Calculated properties

DFT (r2SCAN) run on PMCA Cu₂ZnSnS₄ finished: shear modulus = 31.8 GPa, Young's modulus = 84.0 GPa, Poisson ratio = 0.32, density = 4.60 g/cm³, hydrostatic bulk modulus = 77.7 GPa, universal anisotropy index = 0.93 [experiment: Cu2ZnSnS4 (ordered kesterite, I-4): bulk modulus 74 GPa (300 K, high-pressure powder XRD); Cu2ZnSnS4 (tetragonal, I-4): density 4.49 g/cm³]
DFT (r2SCAN) run on Sr₃Ga₄Al₂ (space group P6̄m2) (remark: metallic, and in good metals electrons carry most of the heat) finished: bulk over shear modulus = 1.34, longitudinal sound speed = 4.68 km/s, transverse sound speed = 2.86 km/s, mean sound speed = 3.16 km/s, Debye temperature = 316 K, minimum lattice thermal conductivity = 0.65 W/(m K)
DFT (r2SCAN) run on Co4Ni15Al (space group P4/mmm) finished: site moments (Al) = -0.04 μB
r²SCAN+U run on MnSc₂VO₆ (space group P1) finished: mean Bader basin volume (Mn) = 9.9 Å³, mean Bader basin volume (Sc) = 8.5 Å³, mean Bader basin volume (V) = 7.1 Å³, mean Bader basin volume (O) = 12.9 Å³
DFT (r2SCAN) run on Ca₂Rh₂Al (space group Immm) finished: mean Bader basin volume (Ca) = 14.1 Å³, mean Bader basin volume (Rh) = 31.1 Å³, mean Bader basin volume (Al) = 11.9 Å³
DFT (r2SCAN) run on Ni₃Sb₂Te₂ (space group C2/m) finished: nearest neighbours (Ni–Te) = 2.55 Å, nearest neighbours (Ni–Sb) = 2.60 Å
r²SCAN+rVV10 run on elpasolite Cs₂KGdCl₆ finished: effective density of valence states at 300 K = 8.5e+20 per cm³, distance to the next valence band of its spin = 0.00 eV, distance to the valence top of the other spin = 0.00 eV
DFT (r2SCAN) run on Sc₂IrAgGa₄ (space group Amm2) finished: electrons per atom (filled shells, Sc 3d) = 1.8, band centre from the Fermi level (filled shells, Sc 3d) = -1.96 eV, electrons per atom (filled shells, Ir 5d) = 8.1, band centre from the Fermi level (filled shells, Ir 5d) = -2.76 eV, electrons per atom (filled shells, Ag 4d) = 9.6, band centre from the Fermi level (filled shells, Ag 4d) = -5.95 eV
r²SCAN+rVV10 run on HgCd4Se5 (space group P3m1) finished: electron mass (in the ab plane) = 0.068 m_e, electron mass (along c) = 0.10 m_e
r²SCAN+U run on CoSbF₅ (space group C2/c) finished: largest spin moment within a sphere = 2.61 μB, mean spin splitting in the top 1 eV of filled states = 0.042 eV, mean spin splitting in the bottom 1 eV of empty states = 0.042 eV, best other order less best altermagnet = 0.1 meV per magnetic atom
DFT (r2SCAN) run on Ga2SbS4 (space group P4/nnc) finished: field gradient Vzz (Sb) = -39.9 ×10²¹ V/m², field gradient's asymmetry (Sb) = 0.00, quadrupole coupling size (Sb) = 523 MHz, highest NQR line (Sb) = 157 MHz, field gradient Vzz (S) = -6.39 ×10²¹ V/m², field gradient's asymmetry (S) = 0.31
hybrid DFT (HSE06) run on Rb₂MnP₂S₆ (space group P2₁/c) finished: theoretical band gap = 3.44 eV
DFT (r2SCAN) run on Y₂Rh₃Pt (space group R3̄m) finished: mean interband ε2 from 800 to 2500 nm = 52
DFT (r2SCAN) run on Ag3Zn2Al (space group Cmmm) finished: wavelength (dip in reflectance) = 670 nm, reflectance (dip in reflectance) = 61 %
DFT (r2SCAN) run on Fe4Ni3 (space group P-1) finished: mean Bader basin volume (Fe) = 10.9 Å³, mean Bader basin volume (Ni) = 11.8 Å³
r²SCAN+U run on MnTi₃(PO₄)₆ (space group R3) finished: bulk modulus = 50 GPa
hybrid DFT (HSE06) run on Ba₂DyCu₄O₈ (space group Cmmm) (remark: 4f moments left out) finished: sizes of the largest moments within atomic spheres (Cu) = 0.68 μB
DFT (r2SCAN) run on Zr5Fe2Au (space group I4/mcm) finished: mean Bader charge (Zr) = 1.12 e, mean Bader charge (Fe) = -1.72 e, mean Bader charge (Au) = -2.16 e
r²SCAN shifted to the HSE06 gap run on PrErS₃ (space group P2₁/m) finished: refractive index at long wavelengths = 2.57, electronic permittivity = 6.63, refractive index at 589 nm = 2.78, birefringence at long wavelengths = 0.020, birefringence at 589 nm = 0.034, onset of direct absorption at 1 per μm = 2.27 eV
r²SCAN+rVV10 run on C₁₅H₁₃Br₄NO₄ (space group P1̄) finished: nearest neighbours (C–H) = 1.08 Å, nearest neighbours (C–O) = 1.22 Å, nearest neighbours (C–N) = 1.31 Å, nearest neighbours (C–C) = 1.38 Å, nearest neighbours (C–Br) = 1.88 Å
DFT (r2SCAN) run on Y₃Ag₃Ga₈ (space group Immm) (remark: metallic, and in good metals electrons carry most of the heat) finished: bulk over shear modulus = 1.76, longitudinal sound speed = 4.63 km/s, transverse sound speed = 2.63 km/s, mean sound speed = 2.93 km/s, Debye temperature = 328 K, minimum lattice thermal conductivity = 0.78 W/(m K)
DFT (r2SCAN) run on BaPd₄SnP₂ (space group P4/mmm) finished: plasma frequency = 4.29 eV, rms Fermi velocity = 4.99 ×10⁵ m/s, resistivity times mean free path = 13.9 ×10⁻¹⁶ Ω m², lowest plasma frequency = 2.80 eV, highest plasma frequency = 4.86 eV, resistivity times mean free path along best axis = 10.6 ×10⁻¹⁶ Ω m²
DFT (r2SCAN) run on Fe₂N (space group P1̄) (remark: metallic, and in good metals electrons carry most of the heat) finished: bulk over shear modulus = 2.18, longitudinal sound speed = 6.34 km/s, transverse sound speed = 3.38 km/s, mean sound speed = 3.78 km/s, Debye temperature = 518 K, minimum lattice thermal conductivity = 1.5 W/(m K)
DFT (r2SCAN) run on Hf4RhCu (space group P4/mmm) finished: absorption of a small sphere in water (400 to 700 nm) = 14 μm²/μm³, absorption of a small sphere in water (700 to 1350 nm) = 5.6 μm²/μm³